DFT results

According to HSE06, ordered ZnSi0.5Ge0.5P1.5Sb0.5 (P1, No. 1) has a calculated band gap of 1.54 eV.

According to HSE12s, a 2D form of Sb3Se4 (R-3m, No. 166) (1L) has a calculated band gap of 0.00 eV.

At the PBEsol level, the (101) facet of ordered Ta0.1Nb0.9 (P4/mmm, No. 123) (12.8 Å thick) shows a calculated band gap of 0.00 eV.

According to HSE06, the (11-20) surface of In3AlN3P (P3m1) (7.1 Å film) has a calculated band gap of 1.25 eV.

At the revPBE0 level, Ag2CdGeTe4 (I-4) shows a calculated band gap of 1.51 eV.

According to HSE06, the (110) facet of Zn3NbTi2 (P4/mmm, No. 123) (7.9 Å thick) has a calculated band gap of 0.00 eV.

According to HSE06, TlThTe2Br (P21/m, No. 11) has a calculated band gap of 1.98 eV.

At the HSE06 level, Al2GaN3 (C2/m, No. 12) shows a calculated band gap of 4.31 eV. Experiment gives Al2GaN3 (alloy, P63mc) a band gap of 4.87 eV (film, optical transmittance and reflectance).

At the PBEsol level, a film with its surfaces parallel to the (10-10) planes of Bi2Sn3PdSr3 (roughly 14 angstroms thick, using the ordered phase's crystallographic axes) shows a calculated band gap of 0.00 eV.

According to HISS, In6Ni4La (I-42m, No. 121) has a calculated band gap of 0.00 eV.

According to HSE06, the (110) facet of HgCu2SiS2Se2 (Fmm2, No. 42) (8.3 Å thick) has a calculated band gap of 0.56 eV.

At the HSE06 level, the (010) surface of SrCa2In2Ge (Cmcm) (17.5 Å film) shows a calculated band gap of 0.00 eV.

At the HSE06 level, the (110) facet of orthorhombic IrSi (5.6 Å thick) shows a calculated band gap of 0.00 eV.

According to HISS, the (010) facet of SnCd3K2P4 (Cm, No. 8) (8.6 Å thick) has a calculated band gap of 1.35 eV.

At the LDA level, NbZrSe3Te (Pm, No. 6) shows a calculated band gap of 0.00 eV.

At the PBEsol level, the (110) surface of InGaSb2 (I-42d) (13.4 Å film) shows a calculated band gap of 0.48 eV. As measured, bulk Ga0.5In0.5Sb (alloy, F-43m) has a band gap of 0.43 eV.

At the B3PW91 level, Rb3TeF (Pm-3m) shows a calculated band gap of 3.32 eV.

According to HSEsol, the (100) facet of ordered ZnSn0.5Ge0.5As2 (I-4, No. 82) (5.7 Å thick) has a calculated band gap of 0.46 eV.

At the PBEsol+DMFT level, the (010) facet of V2Co2O7 (C2/m, No. 12) (4.2 Å thick) shows a calculated band gap of 2.06 eV.

According to HSEsol, TbBa2SbO6 (Fm-3m, No. 225) has a calculated band gap of 4.13 eV.

According to optB88-vdW, the (11-20) facet of MoVC (P3m1, No. 156) (4.4 Å thick) has a calculated band gap of 0.00 eV. In experiments on bulk MoVC (hexagonal), the band gap is 0 eV (a metal, no gap).

At the PBEsol level, the (010) surface of InAl3Sb4 (Cm) (11.1 Å film) shows a calculated band gap of 0.49 eV.

At the LDA level, the (311) surface of L12 TiPd3 (Pm-3m) (4.7 Å film) shows a calculated band gap of 0.00 eV.

At the HSE06 level, Al12Ti (Im-3, No. 204) shows a calculated band gap of 0.00 eV.